DFT results

## FeSb₂ in Pnnm, under biaxial strain of -2.25% in the (010) plane
GGA-PBEsol results
remark: doubtful
average DOS within approximately ±0.2 eV of the Fermi level: 0.348 states/eV per atom

## Na₄AuNiO₅ in Cmcm
PBE+U results
average volume per atom: 13 Å³/atom

## L12 ScPd₃
r2SCAN+rVV10 results
average volume per atom: 16 Å³/atom
observed: volume 15.50 Å³/atom (diffraction)

## Zn₆SeTe₅ in P3m1, -1% uniaxial deformation along [11̄00]
PET-OMAD-S+D3(BJ) (machine-learned potential) results
strain energy per atom: 0.544 meV atom⁻¹
uniaxial tensile stress (negative in compression): -0.664 GPa